Calculated properties

When InBAsSb (No. 160) is calculated with PET-OMAD-S (machine-learned potential) (remark: without LO-TO splitting), the highest zone-center phonon is 587 cm-1.

When magnesium zinc oxide (MgZnO2) (No. 166) (-1.2% (0001) biaxial strain) is calculated with GGA-PBEsol (remark: without LO-TO splitting), the highest zone-center phonon is 546 cm-1.

We ran PET-OMat-S (machine-learned potential) on intermetallic IrCo2CuAl2 (No. 115) (remark: without LO-TO splitting) and found that its highest zone-center phonon is 394 cm-1.

We ran PET-OMat-S (machine-learned potential) on beta-NaFeO2-type MgSiN2 (+1.2% [010] uniaxial strain) (remark: without LO-TO splitting) and found that its highest zone-center phonon is 930 cm-1. Experimentally, unstrained MgSiN2 (wurtzite-derived orthorhombic, Pna21) has a highest zone-centre phonon of 1026 cm⁻¹ (powder, Raman).

We ran PET-OMat-S (machine-learned potential) on GeBiSbTe4 (I-4m2) (remark: without LO-TO splitting) and found that its highest zone-center phonon is 108 cm-1.

When FeSi-type RuSi (+3% [111] uniaxial strain) is calculated with GGA-PBE (remark: without LO-TO splitting), the highest zone-center phonon is 433 cm-1.

When silver oxide (AgO) (No. 131) (+0.8% (001) biaxial strain) is calculated with GGA-PBE (remark: without LO-TO splitting), the highest zone-center phonon is 441 cm-1.

When 4H-Cu (P63/mmc) is calculated with PET-OMat-S (machine-learned potential) (remark: without LO-TO splitting), the highest zone-center phonon is 246 cm-1.

We ran SevenNet-l3i5 (machine-learned potential) on an atomically thin sheet of tin selenide (SnSe2) (in-plane εxx = εyy = -1.2%) (remark: without LO-TO splitting) and found that its highest zone-center phonon is 196 cm-1.

When tantalum niobium carbide (TaNb2C3) (No. 71) (-1% (001) biaxial strain) is calculated with PET-OMAD-S (machine-learned potential) (remark: without LO-TO splitting), the highest zone-center phonon is 642 cm-1.

We ran PET-OMat-S (machine-learned potential) on lead copper mercury oxide (Pb2CuHgO4) (No. 123) (remark: without LO-TO splitting) and found that its highest zone-center phonon is 590 cm-1.

When intermetallic NbTaMo2 (No. 225) is calculated with GGA-PBE (remark: without LO-TO splitting), the highest zone-center phonon is 238 cm-1.

We ran PET-MAD-S 1.6 (machine-learned potential) on SnGeO4 (No. 65) (+0.75% [010] uniaxial strain) (remark: without LO-TO splitting) and found that its highest zone-center phonon is 794 cm-1.

We ran GGA-PBEsol on GeSi3 (No. 187) (remark: without LO-TO splitting) and found that its highest zone-center phonon is 491 cm-1. As measured, Si0.75Ge0.25 (diamond-type random alloy, Fd-3m) has a highest zone-centre phonon of 502 cm⁻¹ (film, 300 K, Raman scattering).

We ran GGA-PBE on AlSb (F-43m) (remark: without LO-TO splitting) and found that its highest zone-center phonon is 304 cm-1. Experimentally, AlSb (F-43m) has a highest zone-centre phonon of 319 cm⁻¹ (infrared reststrahlen reflectivity).

When CSi3 (No. 160) is calculated with LDA (remark: without LO-TO splitting), the highest zone-center phonon is 726 cm-1.

When CdCl2 (R-3m) (+0.75% uniaxial strain along [1-100]) is calculated with PET-OMat-S+D3(BJ) (machine-learned potential) (remark: without LO-TO splitting), the highest zone-center phonon is 221 cm-1.

When an atomically thin sheet of MoSSe is calculated with GGA-PBE (remark: without LO-TO splitting), the highest zone-center phonon is 429 cm-1.

When NaInS2 (R-3m) (+1% biaxial strain in the (0001) plane) is calculated with GGA-PBEsol (remark: without LO-TO splitting), the highest zone-center phonon is 278 cm-1. In experiments on NaInS2 (rhombohedral layered, R-3m), the highest zone-centre phonon is 293 cm⁻¹ (film, 300 K, Raman).

We ran PET-OMat-S (machine-learned potential) on Ca3Ag3PSb2 (No. 174) (remark: without LO-TO splitting) and found that its highest zone-center phonon is 218 cm-1.

We ran rigid-ion Morse (force field) on tetragonal BaTiO3 (under uniaxial strain of +2% in the [100] direction, other dimensions fixed) (remark: doubtful; without LO-TO splitting) and found that its highest zone-center phonon is 631 cm-1. Experiment gives unstrained BaTiO3 (P4mm) a highest zone-centre phonon of 515 cm⁻¹ (single crystal, Raman).

We ran r2SCAN+rVV10 on CrB-type NiB (+1.5% [001] uniaxial strain) (remark: without LO-TO splitting) and found that its highest zone-center phonon is 771 cm-1.

We ran PBE+D3(BJ) on HfPtS2Se2 (Pm) (+6.75% shear strain between [010] and [100]) (remark: without LO-TO splitting) and found that its highest zone-center phonon is 330 cm-1.

When cesium thallium titanium chloride (CsTlTiCl6) (No. 156) is calculated with GGA-PBEsol (remark: without LO-TO splitting), the highest zone-center phonon is 329 cm-1.

We ran GGA-PBEsol on L12 MnNi3 (Pm-3m) (remark: without LO-TO splitting) and found that its highest zone-center phonon is 301 cm-1.

We ran LDA on cubic Na2S ((001) plane strained biaxially by +1.6%, remaining dimensions unchanged) (remark: without LO-TO splitting) and found that its highest zone-center phonon is 207 cm-1.

When strontium calcium niobium oxide (SrCaNb2O6) (No. 123) is calculated with MACE-MPA-0 (machine-learned potential) (remark: without LO-TO splitting), the highest zone-center phonon is 619 cm-1.

When intermetallic Nb2RuCo (No. 123) is calculated with MACE-MPA-0 (machine-learned potential) (remark: not the ground state; without LO-TO splitting), the highest zone-center phonon is 207 cm-1.

We ran GGA-PBE on Ta3SiGe4 (No. 215) (remark: without LO-TO splitting) and found that its highest zone-center phonon is 289 cm-1.

When D022 TaAl3 is calculated with GGA-PBEsol (remark: without LO-TO splitting), the highest zone-center phonon is 360 cm-1.

When intermetallic NiTi2 (No. 225) is calculated with GGA-PBE (remark: without LO-TO splitting), the highest zone-center phonon is 249 cm-1.

We ran PBE+D3 on SnGe (Pmma) (+2.25% shear strain between [100] and [010]) (remark: without LO-TO splitting) and found that its highest zone-center phonon is 221 cm-1.